Computed values

Formula & Space group & System & experiment & Theory & Remark & Result \\
\hline
cubic ordered Sr₀.₅Ca₀.₅TiO₃ & No. 225 & - & - & r2SCAN & - & CBM effective mass 0.59 m_0 \\
monoclinic ordered AlSb₀.₂₅P₀.₂₅As₀.₅ & No. 6 & -3% (001) biaxial strain, out-of-plane dimension fixed & - & GFN1-xTB (tight binding) & - & frequency of the lowest Γ-point optical mode (negative values denote imaginary frequencies) -55.56 cm-1 \\
orthorhombic ordered Sc₀.₅Al₀.₅N & No. 33 & - & - & PBE & - & calculated band-gap energy 3.01 eV \\
WP2 & C2/m & - & volume = 14.60 Å³/atom (diffraction) & PET-MAD-S 1.6 (machine-learned potential) & - & V/N 14.7 A^3/atom \\
tetragonal GeTiO₄ & No. 115 & - & - & PBE & doubtful: it includes the strain energy of another functional's geometry & formation enthalpy -2.09 eV/atom \\
orthorhombic TaZrSi & No. 62 & - & - & PW91 & - & mean density of states in a window of roughly ±0.4 eV centred on E_F 0.552 states/eV per atom \\
trigonal Y₃C₂Br & No. 164 & +0.75% (0001) biaxial strain & - & LDA & - & V/N 18.7 A^3/atom \\
orthorhombic ordered Zr₀.₅Ti₀.₅Si & No. 47 & 4 GPa & - & optB88-vdW & - & mean density of states in a window of roughly ±0.2 eV centred on E_F 0.500 states/eV per atom; average electron speed at the Fermi level 4.529 10⁵ m/s \\
R8 Si & R-3 & +1% biaxial strain in the (0001) plane & unstrained Si (diamond, Fd-3m): highest zone-centre phonon = 520.2 cm⁻¹ (single crystal, 298 K, Raman scattering) & SCC-DFTB (tight binding) & without LO-TO splitting & highest-frequency Γ mode without LO–TO splitting 476 cm-1 \\
hexagonal ordered MgCl₁.₅Br₀.₅ & No. 187 & - & - & r2SCAN & without LO-TO splitting & highest-frequency Γ mode without LO–TO splitting 341 cm-1 \\
monoclinic Ti₂P₂As₃I₃ & No. 8 & uniaxial [010] strain of +3%, laterally clamped & - & PBE & - & mean density of states in a window of roughly ±0.2 eV centred on E_F 0.439 states/eV per atom \\
zinc blende SnC & - & 12 GPa & - & HSE06 & - & calculated lowest direct bandgap 1.977 eV \\
orthorhombic Ni₃FeMn₂ & No. 47 & [010]–[100] shear strain: +2.25% & - & PBEsol & - & calculated band-gap energy 0.00 eV \\
Mg2Co3Ni3C2 & P-4m2 & -1.5% biaxial strain in the (001) plane & - & LDA & - & mean density of states in a window of roughly ±0.2 eV centred on E_F 0.517 states/eV per atom; elastic strain energy 7.155 meV atom⁻¹; half-trace of the in-plane stress tensor (compression negative) -7.786 GPa \\
monoclinic BiK₂SbTe₄ & No. 12 & in the Tl₂BiSbTe₄ lattice & - & PET-MAD-S 1.6 (machine-learned potential) & - & arithmetic mean of the Voigt and Reuss shear moduli 15.93 GPa; Young's modulus (Voigt–Reuss–Hill average) 40.95 GPa; ν_VRH 0.285; longitudinal sound speed in the polycrystalline material 3.115 km/s; polycrystalline transverse sound velocity 1.709 km/s; Debye temperature derived from elastic moduli 173.4 K \\
cubic ZnO & No. 216 & uniaxial [111] strain of +3%, laterally clamped & unstrained ZnO (zinc blende, F-43m): band gap = 3.27 eV & RPBE & - & calculated band-gap energy 0.86 eV \\
monoclinic SnSi₄CGe₄ & No. 8 & - & - & LDA & - & calculated band-gap energy 0.00 eV \\
orthorhombic PbCs₂O₃ & No. 63 & - & - & MACE-MPA-0 (machine-learned potential) & - & V/N 23.5 A^3/atom \\
TiSi3O8 & C2 & on the lattice of GeSi3O8 & - & PBE0 & - & calculated lowest direct bandgap 7.084 eV \\
MgSnS2 & - & sheet & - & r2SCAN & - & calculated band-gap energy 1.92 eV \\
rhombohedral TaAuN₂ & No. 166 & - & - & PBE & - & formation enthalpy -0.45 eV/atom \\
calcite-type SrCO₃ & - & uniaxially strained by +1.5% along [11̄00] & - & SCAN & - & calculated band-gap energy 5.23 eV \\
tetragonal Sn₃Se₂Te & No. 139 & - & - & PBEsol & - & cell length a 4.294 Å; c lattice constant 18.19 Å; density ρ 6.356 g/cc; average nearest-neighbor distance 2.974 Å; d_min(Se–first shell) 2.950 Å; maximum distance from Se to its first-shell neighbors 3.039 Å \\
monoclinic Li₂CO₃ & No. 15 & - & density = 2.11 g/cm³ (monoclinic), a = 8.345, b = 4.975, c = 6.16 Å (4 K, neutron powder diffraction, on the paper's own axes) & PBE & - & density ρ 2.261 g/cc; average nearest-neighbor distance 1.554 Å; cell length a 4.872 Å; b lattice parameter 8.669 Å; c lattice constant 5.333 Å; conventional unit-cell parameter β 105.5 degrees \\
hcp Cd & - & - & volume = 21.59 Å³/atom (diffraction) & PBE & - & V/N 22.6 A^3/atom \\
rhombohedral ordered MgSn₀.₅Ge₀.₅O₃ & No. 146 & - & - & LDA & - & density ρ 5.472 g/cc; average nearest-neighbor distance 1.940 Å; cell length a 5.079 Å; c lattice constant 13.69 Å; Mg-site bond distance averaged over the first neighbor shell 2.059 Å \\
tetragonal TlZnScC₂ & No. 115 & 10 GPa & - & PBE & - & V/N 15.2 A^3/atom \\
InGaN2 & P3m1 & - & In0.5Ga0.5N (alloy, wurtzite, P63mc): band gap = 1.75 eV (film, 295 K, optical absorption) & GW (G0W0 from PBEsol) & - & calculated lowest direct bandgap 0.987 eV \\
cubic TaGe & No. 216 & - & - & PBEsol & - & total DOS at the Fermi energy 0.828 states/eV per atom; average electron speed at the Fermi level 3.881 10⁵ m/s \\
monoclinic ordered W₀.₅Mo₀.₅Si₂ & No. 3 & -1.5% (001) biaxial strain & - & PBE & doubtful: it includes the strain energy of another functional's geometry & elastic strain energy 18.47 meV atom⁻¹ \\
Zr5Se6Te4 & P3m1 & - & - & rev-vdW-DF2 & - & mean density of states in a window of roughly ±0.4 eV centred on E_F 0.255 states/eV per atom \\
SnGeS2 & Pmn21 & +3% shear strain between [001] and [010] & - & HSE06@PBE & - & calculated lowest direct bandgap 1.546 eV \\